Computed values

rhombohedral SrLa₂TiO₆ in R3̄ | HSE06 | c33 184.2 GPa | c44 39.90 GPa | Poisson's ratio (Hill) 0.293 | polycrystalline P-wave velocity 5.572 km s⁻¹ | polycrystalline shear wave velocity 3.014 km s⁻¹ | Debye temperature ΘD from the average sound velocity 409.1 K
tetragonal Nb₃In in P4/mmm | rev-vdW-DF2 | c33 179.2 GPa | c44 68.47 GPa | Poisson's ratio (Hill) 0.321 | polycrystalline P-wave velocity 5.088 km s⁻¹ | polycrystalline shear wave velocity 2.611 km s⁻¹ | Debye temperature ΘD from the average sound velocity 326.6 K
rhombohedral AlBSb₂ in R3m | PBEsol | c33 162.8 GPa | c44 31.45 GPa | Poisson's ratio (Hill) 0.262 | estimated Vickers hardness (empirical correlation) 5.814 GPa | polycrystalline P-wave velocity 4.885 km s⁻¹ | polycrystalline shear wave velocity 2.776 km s⁻¹
CO2 in I-42d | LDA | c33 321.9 GPa | c44 181.5 GPa | Poisson's ratio (Hill) 0.180 | polycrystalline P-wave velocity 10.08 km s⁻¹ | polycrystalline shear wave velocity 6.292 km s⁻¹ | Debye temperature ΘD from the average sound velocity 1061 K [experiment: CO2 (Pa-3): Poisson's ratio = 0.26 (80 K), longitudinal speed of sound = 2.9 km/s (80 K, sound velocity measurement by Yamashita and Kato), transverse speed of sound = 1.65 km/s (80 K, sound velocity measurement by Yamashita and Kato); CO2 (solid, Pa-3): Debye temperature = 140 K (calorimetric, from low-temperature heat capacity)]
trigonal Hf₂TaSnS₈ in P3m1 | rVV10 | c33 43.14 GPa | c44 10.61 GPa | Poisson's ratio (Hill) 0.245
NbTeSe in P-3m1 | rVV10 | c33 45.06 GPa | c44 13.29 GPa | Poisson's ratio (Hill) 0.263
α-MgCl₂ in R3̄m | optB88-vdW | c33 30.04 GPa | c44 6.15 GPa | Poisson's ratio (Hill) 0.270
rhombohedral ordered AlP₀.₅As₀.₅ in R3̄m, on the lattice of Ga2PAs | PBEsol | c33 171.8 GPa | c44 29.37 GPa | Poisson's ratio (Hill) 0.306 | polycrystalline P-wave velocity 6.576 km s⁻¹ | polycrystalline shear wave velocity 3.479 km s⁻¹ | Debye temperature ΘD from the average sound velocity 415.9 K
rhombohedral CaZrN₂ in R3̄m | r2SCAN | c33 349.9 GPa | c44 116.3 GPa | Poisson's ratio (Hill) 0.196 | polycrystalline P-wave velocity 8.416 km s⁻¹ | polycrystalline shear wave velocity 5.174 km s⁻¹ | Debye temperature ΘD from the average sound velocity 717.9 K
rhombohedral Nb₅C₄N in R3̄m | PBEsol | c33 533.6 GPa | c44 233.0 GPa | Poisson's ratio (Hill) 0.236 | polycrystalline P-wave velocity 8.606 km s⁻¹ | polycrystalline shear wave velocity 5.059 km s⁻¹ | Debye temperature ΘD from the average sound velocity 752.4 K
MgSn2Sb2 in R-3m, on the lattice of MgSn2As2 | r2SCAN | c33 117.4 GPa | c44 62.58 GPa | Poisson's ratio (Hill) 0.311 | polycrystalline P-wave velocity 4.597 km s⁻¹ | polycrystalline shear wave velocity 2.409 km s⁻¹ | Debye temperature ΘD from the average sound velocity 277.6 K
BaSr3Pd in I4mm | PBEsol | c33 21.72 GPa | c44 9.53 GPa | Poisson's ratio (Hill) 0.229 | polycrystalline P-wave velocity 2.804 km s⁻¹ | polycrystalline shear wave velocity 1.663 km s⁻¹ | Debye temperature ΘD from the average sound velocity 154.3 K